Calculated properties

| formula | symmetry | case | measured | functional | remark | result |
|---|---|---|---|---|---|---|
| HfTi3P2 | I4mm | - | - | HSE06 | - | density of electronic states g(E) within roughly 0.2 eV on either side of the Fermi level 0.387 states/eV per atom |
| ordered Ta₀.₅Nb₀.₅Mn | P4/mmm | - | - | rev-vdW-DF2 | - | density of electronic states g(E) within roughly 0.2 eV on either side of the Fermi level 0.313 states/eV per atom; average Fermi velocity 4.595 10⁵ m/s |
| InLu | P4/mmm | - | - | PBEsol | - | density of electronic states g(E) within roughly 0.4 eV on either side of the Fermi level 0.719 states/eV per atom; highest phonon frequency at q = 0 for the cell used in the calculation 150.8 1/cm |
| ordered Ga₀.₂₅Al₀.₇₅As₀.₂₅Sb₀.₇₅ | R3m | under uniaxial strain of +3% in the [11̄00] direction | - | PBEsol | - | energy relative to the unstrained structure 6.270 meV/atom; σ_uniaxial (tensile > 0) 2.432 GPa |
| NiTa₂O₆ (nickel tantalate) | C2/m | - | NiTa2O6 (P42/mnm): ordered moment 1.6 μB (for Ni, 1.5 K, neutron powder diffraction) | HSE06 | - | largest atomic spin magnetic moment 1.771 μB |
| Si3C | P3m1 | at 12 GPa | - | PBEsol | - | average volume per atom 12.4 Å^3/atom |
| ordered Ge₀.₅Si₀.₅NbSb | P4̄m2 | - | - | HSE06 | - | density of electronic states g(E) within roughly 0.2 eV on either side of the Fermi level 0.155 states/eV per atom |
| B₅Bi₂As₂Sb | R3m | - | - | revTPSS | doubtful: the gap is so narrow that the bands may be inverted | direction-averaged hole mass m_h (harmonic mean) 0.177 m0 |
| Mn₂SrBa₂O₈ | R3̄m | - | - | r2SCAN | - | electron effective mass m* 1.63 m0 |
| FeTa₅ | P4/mmm | -1.2% equibiaxial strain in (100) | - | PBEsol | - | average volume per atom 16.2 Å^3/atom |
| WTi3Si4 | Pmm2 | - | - | HSE06 | - | density of electronic states g(E) within roughly 0.2 eV on either side of the Fermi level 0.327 states/eV per atom |
| ScGaO3 | R-3 | - | - | PBEsol0 | - | calculated E_g^dir 6.999 eV |